| formula | space group | system | theory | remark | result | measured |
|---|---|---|---|---|---|---|
| NiV3 | No. 223 | at the lattice parameters of V3Ir | rVV10 | doubtful | maximum local spin moment 0.000 Bohr magnetons | - |
| Be2STe3Zn2 | No. 25 | pressurized to 2 GPa | TASK | - | E_onset (α = 10 μm⁻¹) 4.002 eV; reflectance R at λ = 589 nm 19.19 %; 589 nm refractive index 2.559; extinction coefficient at 589 nm 0.000; 193 nm refractive index 2.928; extinction coefficient at 193 nm 2.558 | - |
| AgZn5 | No. 65 | - | PET-OMat-S (machine-learned potential) | - | K0 72 GPa | - |
| Cu5Ni | No. 164 | - | r2SCAN | - | density 9.245 g/cm³; mean NN distance 2.502 Å; unit-cell edge length a 2.512 Å; lattice parameter c 12.37 Å; mean Ni-site bond distance (CN = 12) 2.502 Å | - |
| Al3CuRh2 | No. 123 | - | r2SCAN | - | unit-cell edge length a 2.960 Å; lattice parameter c 8.983 Å; density 7.391 g/cm³; mean NN distance 2.570 Å | - |
| HfMn3Ta2 | No. 139 | I4/mmm-type order, 56% pairs of dissimilar atoms | PBEsol | doubtful: the cells may be in different spin or electronic states, so their differences needn't come from the stated change | net magnetization 0.1 Bohr magnetons per atom | - |
| PdInSn4 | P4/mmm | - | WC | - | ΔHf -0.2 eV per atom | - |
| wurtzite CdSe | No. 186 | applied [0001]–[11-20] shear of +4.5% | r2SCAN | - | directionally averaged hole effective mass (harmonic mean) 0.278 m_0; strain energy 2.345 meV per atom; shear stress σs 0.578 GPa | unstrained CdSe (P63mc): hole mass = 0.6 m_e |
| PtW8 | No. 139 | pressurized to 12 GPa | GAM | - | DOS within ~0.2 eV of EF 0.732 states/eV per atom | - |
| C4H6I2N2Zn | No. 63 | - | r²SCAN+D3(BJ)-ATM | - | cell volume per atom 17 Å^3/atom | volume = 17.37 Å³/atom (220 K, diffraction) |
| WMoGeSi3 | P4mm | +2.25% biaxial strain in the (001) plane | r2SCAN | - | DOS within ~0.2 eV of EF 0.082 states/eV per atom; strain energy 20.17 meV per atom; avg. in-plane stress (+ = tension) 10.03 GPa | - |
| AgAl5IrY | No. 12 | uniaxial [010] strain of -1% | r2SCAN | - | longest center-to-vertex distance in the Ag coordination polyhedron 2.756 Å; mean lateral strain ε_lat 0.316 % | - |